Simulation summary

Crystal & Symmetry & experiment & Functional & Result \\
\hline
Cd3 Se1 Te2 & Cc & - & r2SCAN+rVV10 & D$_{calc}$ 5.73 g/cm^3; E$_{compound}$ − E$_{competing}$ phases 7 meV/atom; cohesion energy 2.52 eV/atom \\
anorpiment (As$_{2}$S$_{3}$) & P-1 & volume = 24.42 Å³/atom (diffraction) & r2SCAN+rVV10 & cell volume per atom 24.7 Å^3/atom \\
SrCu3Mn4O12 & Im-3 & - & r2SCAN+U+rVV10 & formation energy -1.73 eV/atom \\
Sc2ZnN & P63/mmc & - & GGA-PBEsol & formation energy -1.09 eV/atom \\